Simulation summary

## sodium hydride (NaH) (Fm-3m), (001) slab, film 16.8 angstroms in thickness
DFT (PBE) results
VBM depth below vacuum: 4.21 eV

## indium nitride (InN), (10-10) slab, film 6.1 angstroms in thickness
DFT (r2SCAN) results
electron affinity χ: 4.49 eV
observed: InN (P63mc): electron affinity = 5.8 eV (approximate)

## boron nitride (BN) (P-6m2)
HSE06@PBE results
calculated band gap: 5.68 eV
observed: optical gap = 6.04 eV (deep-UV cryogenic micro-photoluminescence of the exciton)

## Ni2In3 (P-3m1), neutral indium vacancy (11-fold site), cell size N_atoms = 30
DFT (PBEsol) results
mean density of states in a window of roughly ±0.4 eV centred on EF: 0.419 states/eV per atom

## BVO (BiVO4) (P4/nbm), (100) slab, film 11.2 angstroms in thickness
DFT (PBEsol) results
surface energy σ: 0.24 J/m²

## platinum digermanide (PtGe2) (Pnnm)
PBEsol+SOC results
mean density of states in a window of roughly ±0.2 eV centred on EF: 0.346 states/eV per atom

## Cd3SSe2 (Cm), neutral selenium vacancy (site 4 of 4), cell size N_atoms = 24
HSE06@PBE results
calculated widest band gap in the vicinity of the Fermi level: 1.972 eV
calculated occupied-unoccupied gap: 1.972 eV

## NbMo2 (P-3m1), neutral niobium vacancy, Mo-rich environment, 27 atoms per supercell
DFT (r2SCAN) results
defect formation energy: 3.38 eV

## ordered Sc0.5Al0.5N (C2/m), sulfur incorporated on the nitrogen sublattice (next to 3 Al and 3 Sc), substituted fraction x = 1/24
DFT (PBEsol) results
lattice parameter a: 10.11 Å
b-axis length: 3.044 Å
cell length c: 5.302 Å
average bond length at the dopant site (6 nearest neighbors): 2.352 Å
ΔV/V (per-atom volumes): 2.352 %

## AsPTe3, neutral tellurium vacancy (next to 3 P) in a sheet, pure-element reservoirs, 30-atom supercell
revPBE+D3(BJ) results
remark: doubtful: it includes the strain energy of another functional's geometry
defect formation energy: 1.83 eV

## InGaAlSb3 (Imm2), (010) surface, 8.9 Å film
HSE06@PBE results
VBM depth below vacuum: 4.89 eV

## Ta3Nb3CP5 (R32)
PET-OMat-S (machine-learned potential) results
Voigt–Reuss–Hill shear modulus: 18.28 GPa
E_Hill: 52.63 GPa
maximum zone-centre phonon frequency ω_max of the modelled cell: 656.1 1/cm

## Ga5P2As2Sb (010) surface (Cm), film 8.0 angstroms in thickness
PBE0@PBE results
electron affinity χ: 3.44 eV

## InGaAl2Sb4 (010) surface (Cm), film 11.0 angstroms in thickness
revPBE+D3 results
VBM depth below vacuum: 4.45 eV

## Nb6BC3 (Amm2)
DFT (PBEsol) results
ΔEf: -0.36 eV atom⁻¹

## antiferrodistortive STO
SevenNet-l3i5 (machine-learned potential) results
volume per atom: 12.2 Å³ per atom
observed: volume = 11.84 Å³/atom (diffraction)